Calculated properties

We ran GGA-PBE on SrCaVO4 (I4mm) (+4.5% shear strain between [110] and [001]) and found that its density of states within about 0.2 eV of the Fermi energy is 0.303 states/eV per atom, its spin polarization around the Fermi energy is 81.84 % and its maximum local spin moment is 0.731 μB. When lead sesquioxide (Pb$_2$O$_3$) (P2$_1$/c) (+1.2% uniaxial strain along [100]) is calculated with GGA-PBEsol, the hole effective mass (harmonic mean over directions) is 2.633 m_0, the strain energy is 0.694 meV/atom and the σ$_{uniaxial}$ (tensile > 0) is 1.311 GPa. We ran r2SCAN0 on NBT (NaBiTi$_2$O$_6$) (R3) and found that its calculated E$_g$^dir is 5.255 eV. In experiments on NaBiTi2O6 (alloy, R3c), the band gap is 3.26 eV (diffuse reflectance). We ran GGA-PBEsol on magnesium cadmium zinc oxide (Mg$_2$CdZn$_2$O$_5$) (Imm2) and found that its E$_{form}$ is -1.83 eV/atom. When hafnium zirconium niobium oxide (HfZr$_2$NbO$_8$) (P$\bar{4}$m2) (+3% biaxial strain in the (110) plane, other dimensions held) is calculated with GGA-PBEsol, the strain energy is 24.59 meV/atom and the average in-plane stress (tensile positive) is 11.46 GPa. We ran r2SCAN+rVV10 on PbSi6C5Ge2 (R3m) and found that its density of states within about 0.4 eV of the Fermi energy is 0.126 states/eV per atom. We ran revPBE+D3 on ordered Cd$_{0.5}$Zn$_{0.5}$O (P$\bar{4}$m2) (-0.75% uniaxial strain along [100]) and found that its strain energy is 0.160 meV/atom and its σ$_{uniaxial}$ (tensile > 0) is -0.424 GPa. When aluminum copper indium oxide (AlCu$_2$InO$_4$) (P$\bar{3}$m1) is calculated with r2SCAN+D3(BJ), the Hill shear modulus is 52.44 GPa, the polycrystalline Young's modulus (Hill) is 141.9 GPa, the elastic stiffness constant C$_{11}$ is 216.6 GPa, the elastic stiffness constant C$_{12}$ is 92.48 GPa and the elastic stiffness constant C$_{13}$ is 112.8 GPa. We ran PW91 on hafnium niobium nitride (HfNb$_2$N$_3$) (P$\bar{3}$m1) and found that its E$_{form}$ is -1.28 eV/atom. We ran PBE+D3(BJ) on ordered GaTe$_{0.25}$Se$_{0.75}$ (P3m1) and found that its mean atomic volume is 25.7 Å³ per atom. We ran PET-OMAD-S (machine-learned potential) on ordered Ge$_{0.25}$Si$_{0.75}$ (P3) and found that its mean atomic volume is 20.6 Å³ per atom. When NbW$_3$CN$_3$ (Cm) (+3% biaxial strain in the (001) plane) is calculated with GGA-PBEsol, the density of states within about 0.2 eV of the Fermi energy is 0.374 states/eV per atom, the strain energy is 46.95 meV/atom and the average in-plane stress (tensile positive) is 23.41 GPa. When the Ta-Nb-W-Ru compound TaNb$_2$WRu$_2$ (P4mm) is calculated with SevenNet-l3i5 (machine-learned potential), the elastic stiffness constant C$_{44}$ is 47.60 GPa, the Hill-averaged Poisson ratio is 0.432, the polycrystalline longitudinal elastic wave velocity v$_l$ is 4.347 km s⁻¹, the shear sound speed (polycrystalline) is 1.507 km s⁻¹ and the Debye temperature derived from elastic moduli is 200.4 K. When a sheet of MnBiSbTe$_4$ is calculated with LDA, the net spin moment is 0.71 μB per atom. When zirconium titanium molybdenum silicide (ZrTiMo$_2$Si$_4$) (Pmm2) (+2% uniaxial strain along [001], other dimensions held) is calculated with GGA-PBEsol, the density of states within about 0.2 eV of the Fermi energy is 0.624 states/eV per atom. We ran GGA-PBE on HfTiO4 (C2/m) (+2% biaxial strain in the (010) plane) and found that its longest center-to-vertex distance in the O coordination polyhedron is 2.173 Å and its relative change in the (010) interplanar spacing is -1.681 %.